At the r²SCAN+rVV10 level, Sr2SnTe3 [P-3m1] shows a density of 5.27 g/cm³, an energy above competing phases of 42 meV/atom and a cohesive energy of 3.89 eV/atom.

At the PBE level, rock-salt RbH [Fm-3m] shows an energy of formation of -0.2 eV per atom. In the lab, it shows a formation enthalpy of -12 kcal/mol (rock-salt, 298 K).

At the PET-MAD, by classical dynamics level, half-Heusler ZrPtSn (temperature: 1600) shows a mean linear thermal expansion from 300 K to 1600 K in dynamics under a universal potential of 8.3 10⁻⁶/K.

At the r2SCAN level, ScNbO3 [R32] shows a net moment of 0.0 μB per atom.

At the HSEsol level, CsCu2Sb [I4_1/amd] shows a computed least direct gap of 1.62 eV and a density of 4.81 g/cm³.

At the r2SCAN level, Ti2VSb [Ama2] shows a volume of 17 Å³ per atom.

According to r²SCAN+U+rVV10, TlCrCl3 [P2_1/c] has a largest atomic moment of 3.42 μB, a magnetisation of 0.00 T and a lead of parallel spins over the best other order of -4 meV per magnetic atom.

At the r2SCAN level, Ni3Bi2Se2 [R-3m] shows a volume of 19 Å³ per atom. Measurements on Ni3Bi2Se2 (C2/m) find a volume of 19.37 Å³/atom (diffraction).

According to r²SCAN+U, melilite-type Ba2CoSi2O7 has a net moment of 0.0 μB per atom.

At the r2SCAN level, LaEu2NbO6 [P2_1/c] shows a volume of 15 Å³ per atom.

At the HSE06 level, BaIn2SiS6 [P1] shows a computed least direct gap of 3.43 eV.

According to r2SCAN, ordered AuTe0.5S0.5 [Pmn2_1] has an electronic permittivity by r2SCAN of 10.87.

At the r2SCAN level, ScB [Pm-3m] shows a net moment of 0.0 μB per atom.

According to r²SCAN+U, LiAlVF6 [P-31c] has a lead of parallel spins with both orders on one structure of -0.6 meV per magnetic atom, a change of the lead of parallel spins for each 1% more volume of 0.04 meV per magnetic atom, an excess volume of parallel spins over the opposed order of 0.01 % and a size of the moments with parallel spins over that in the opposed order of 1.00.

According to PBE, LiBe2H5 [P2] has an energy of formation of -0.1 eV per atom.

According to r²SCAN+U, Ni3In2O6 [C2/m] has an energy of formation of -1.4 eV per atom.

At the r2SCAN level, LiSr4HgTlF [P4/nmm] (no spin) shows an energy of formation of -1.1 eV per atom.

According to r2SCAN, spinel NiCr2O4 [Fd-3m] has a largest atomic moment of 2.38 μB and a magnetisation of 0.00 T. Experimentally, NiCr2O4 (Fd-3m) has a saturation moment per atom of 0.0471 μB (spinel, 4 K). Experimentally, NiCr2O4 (Fddd) has an ordered moment of 1.83 μB (for Ni, 2 K, neutron powder diffraction).

At the PBE level, Ir2CdB2 [Fddd] shows an energy of formation of -0.2 eV per atom.

According to r²SCAN+U, MgScO2Cl [P2/m] has a volume of 14 Å³ per atom.

At the r²SCAN+rVV10 level, NaCuO2 [C2/m] shows a density of 4.43 g/cm³, an energy above competing phases of -87 meV/atom and a cohesive energy of 3.93 eV/atom.

At the r²SCAN+U level, MnFeIn2O6 [Pc] shows a largest atomic moment of 3.95 μB, a magnetisation of 0.41 T and a lead of parallel spins over the best other order of -61 meV per magnetic atom.

At the r2SCAN level, CsSnPO4 [P-1] shows an energy of formation of -2.2 eV per atom.

According to r²SCAN+U, Ca2LaFe3O8 [Pmc2_1] has a computed band gap of 2.4 eV.